Crystal & Symmetry & System & Method & Remark & Result & experiment \\
\hline
tetragonal CdIn2GeN4 & I-42m, #121 & - & HSE06 with spin-orbit coupling where it matters, averaged at 300 K, over all directions & - & direction-averaged hole mass from HSE06 0.85 mₑ & - \\
tetragonal LiIn2AlSb2Te2 & P-4m2, #115 & - & r²SCAN+rVV10 & - & net spin moment 0.0 μB per atom & - \\
monoclinic Rb2CdO2 & P2_1/c, #14 & - & r²SCAN & - & volume 21 Å^3/atom & - \\
monoclinic PbTi(PO4)2 & C2/c, #15 & - & r²SCAN & - & volume 13 Å^3/atom & - \\
orthorhombic Ba2PtO3 & Immm, #71 & - & r²SCAN+rVV10 & - & computed band gap 0.4 eV & - \\
BaCu3 & Pmmn & - & r²SCAN & - & net spin moment 0.0 μB per atom & - \\
monoclinic ReIrGa5Si(111) slab & C2/m, #12 & - & r²SCAN & - & γ_surf 1.0 J/m² & - \\
orthorhombic Ta10B10Sb & Cmmm, #65 & - & r²SCAN+rVV10 & - & net spin moment 0.0 μB per atom & - \\
rhombohedral SrScHf2N4 & R-3m, #166 & - & GGA-PBEsol & - & G-modulus 150 GPa; E 360 GPa & - \\
hexagonal beryllium carbonate (BeCO3) & P6_3/m, #176 & - & r²SCAN+rVV10 & - & volume 11 Å^3/atom & - \\
triclinic LiHgAl3Si3O12 & P-1, #2 & - & r²SCAN & - & B0 139 GPa & - \\
tetragonal Co2GeO6 & P4_2/mnm, #136 & - & r²SCAN & - & volume 9 Å^3/atom & - \\
rhombohedral BaAc2O4(01-15) slab & R-3m, #166 & - & r²SCAN & on (01−15), C next to Ac and Ba, H to Ac, Ba and O & r2SCAN CH4* dissociation barrier 0.66 eV; activation barrier Ea for dissociative adsorption of CH4(g) calculated with the r2SCAN functional 0.51 eV; transition-state (TS) energy for CH4 splitting at the r2SCAN level 0.51 eV & - \\
HoNi6Pt24Pb & Pm & - & r²SCAN & 4f moments left out & net spin moment 0.3 μB per atom & - \\
monoclinic Ba6Ga10Al2O23(O2) & C2, #5 & - & r²SCAN & - & volume 15 Å^3/atom & - \\
cubic HfRuIrIn(331) slab & F-43m, #216 & - & r²SCAN & - & γ_surf 2.4 J/m² & - \\
hexagonal VPt3 & P6_3/mmc, #194 & - & r²SCAN & - & maximum atomic magnetic moment μ_max 1.34 μB; μ_0M_s 0.00 T; absolute DOS spin polarization at EF 0.00 %; energy of the lowest non-ferromagnetic order relative to the ferromagnetic state -8 meV per magnetic atom & VPt3 (Pm-3m): saturation moment per atom = 0.025 μB (4.2 K, high-field magnetization to 150 kOe); VPt3 (phase not stated): ordered moment = 1 μB (for V, 1.7 K, atomically ordered) \\
Sr6Ce2O9 & C2/m & - & r²SCAN & the magnetic order is undecided & maximum atomic magnetic moment μ_max 0.91 μB; μ_0M_s 0.08 T; energy of the lowest non-ferromagnetic order relative to the ferromagnetic state 0.0 meV per magnetic atom & - \\
trigonal Hf6Ti3C2N6 & P-31m, #162 & dilute Cu impurity & r²SCAN & - & solution enthalpy ΔH_sol of copper 2.38 eV; solution energy of Cu at the solubility limit 2.46 eV; Cu-induced volume change per dopant atom 10.9 Å³; excess of the dissolution enthalpy at saturation over its element-referenced value 0.09 eV & - \\
trigonal HgAs2O6(10-12) slab & P-31m, #162 & - & r²SCAN+rVV10 & - & semilocal ionization energy 7.74 eV; semi-local DFT electron affinity (EA) 6.22 eV & - \\
orthorhombic LaLuSe3 & Pnma, #62 & - & r²SCAN+rVV10 & - & net spin moment 0.0 μB per atom & - \\
monoclinic ordered Ga0.5Al1.5O3 & C2/m, #12 & - & r²SCAN & - & theoretical density 4.27 g/cm3; energy relative to the most stable decomposition products 12 meV atom⁻¹; crystal binding energy relative to isolated atoms 6.06 eV/atom & - \\
BaLaZr3Ru2SnSe & P4/nmm & (001) surface & r²SCAN & - & γ_surf 0.3 J/m² & - \\
AuReN2 & R-3m & (01-12) surface & r²SCAN & - & electron work function 5.3 eV & - \\
cubic Ni4Al3Ge & Im-3m, #229 & V_Ni^{×} defect, Ni-rich & r²SCAN & - & E_form 0.8 eV & - \\
cubic CuMg12Zn3Te16 & I-43m, #217 & - & r²SCAN+rVV10 & - & ΔHf -0.8 eV/atom & - \\
cubic Ta4Ni25(211) slab & I-43m, #217 & without spin polarization & RPBE & - & γ_surf 2.0 J/m² & - \\
Hf6C2N5 & P-3m1 & - & r²SCAN & - & volume 12 Å^3/atom & - \\
orthorhombic La2SiO4Te & Pbcm, #57 & - & r²SCAN & - & B0 108 GPa & - \\
orthorhombic TiW2N4 & Pmma, #51 & - & r²SCAN & - & theoretical density 10.72 g/cm3; crystal binding energy relative to isolated atoms 6.68 eV/atom; electronic density of states at the Fermi level N(EF) 0.085 per eV per atom & - \\
orthorhombic ordered CuSe0.5S0.5(100) slab & Pna2_1, #33 & - & r²SCAN & - & electron work function 5.9 eV & - \\
tetragonal Ti2SnO6 & I4_1/amd, #141 & - & r²SCAN+rVV10 & - & G-modulus 55 GPa; E 151 GPa & - \\